| compound | symmetry | system | method | remark | result | measured |
|---|---|---|---|---|---|---|
| Ga₆S₂Se₃Te | No. 8 | two-dimensional crystal, 3-layer | HSE06@PBE | - | computed minimum vertical band gap 1.856 eV | - |
| AlCuIr | No. 47 | neutral Ir vacancy, 24-atom host supercell | DFT (PBEsol) | - | average outward movement of the atoms coordinating the defect site -0.047 Å; greatest distance moved by any host atom 0.061 Å | - |
| PtS₂ | - | two-dimensional crystal | DFT (PBE) | - | EA 4.6 eV | - |
| N₃Ta₂Ti | No. 139 | (001) slab, 13.0 Å thin film | r2SCAN meta-GGA | - | work function 2.8 eV | - |
| ordered Zr₀.₅Ti₀.₅O₂ | No. 13 | (001) slab, 5.2 Å thin film | HSEsol | - | computed energy band gap 4.7 eV | bulk Zr0.5Ti0.5O2 (alloy, Pbcn): band gap 3.65 eV (diffuse reflectance at room temperature) |
| SSeZr | No. 156 | two-dimensional crystal, number of layers: 1 | rSCAN | doubtful | EA 5.2 eV | - |
| CoNi | No. 166 | (10-10) slab, 4.9 Å thin film | DFT (PBEsol) | - | magnetic moment per atom 1.3 μB/atom | - |
| CHf₂O | No. 166 | - | DFT (PBEsol) | - | density of states within about 0.4 eV of the Fermi energy 0.273 states/eV per atom; VRH shear modulus G 121.5 GPa; VRH-averaged elastic modulus E 308.8 GPa; C11 400.8 GPa; C12 148.2 GPa; C13 145.8 GPa | - |
| Te | C2 | - | PBE+D3(BJ) | - | average volume per atom 32 Å³/atom | Te (P3121): volume 33.99 Å³/atom (diffraction) |
| AlCoCu | No. 216 | (110) slab, 3.9 Å thin film | DFT (PBEsol) | - | surface formation energy 1.4 J m⁻² | - |
| Cr₂S₄Ti | No. 12 | (001) slab, 15.8 Å thin film | r2SCAN meta-GGA | - | density of states within about 0.2 eV of the Fermi energy 0.569 states/eV per atom; near-EF spin polarization 56.33 %; highest spin moment of any atom 2.705 μ_B | - |
| PtSi₂Ti | No. 31 | - | PET-OMat-S (machine-learned potential) | - | formation enthalpy -0.6 eV/atom | - |